Computed values

According to r2SCAN+rVV10, C15H14O3 (Pc) has a volume of 9 Å^3/atom.
According to r2SCAN+rVV10, Al2Se2S (C2/m) has a volume of 23 Å^3/atom.
At the r2SCAN+rVV10 level, GdSiI (P-3m1) shows a volume of 28 Å^3/atom.
According to DFT (r2SCAN), Ta2Fe3Co (P63/mmc) has a volume of 13 Å^3/atom.
According to DFT (r2SCAN), Ir2AgB2 (I4/mmm) has a volume of 12 Å^3/atom.
According to DFT (r2SCAN), Ca2ScMgO (P4/mmm) has a volume of 23 Å^3/atom.
At the DFT (r2SCAN) level, NiRu4Ir4 (I4/mmm) shows a volume of 14 Å^3/atom.
In the lab, C6H9IS3 (P-1) shows a volume of 13.87 Å³/atom (200 K, diffraction). At the r2SCAN+rVV10 level, C6H9IS3 (P-1) shows a volume of 13 Å^3/atom.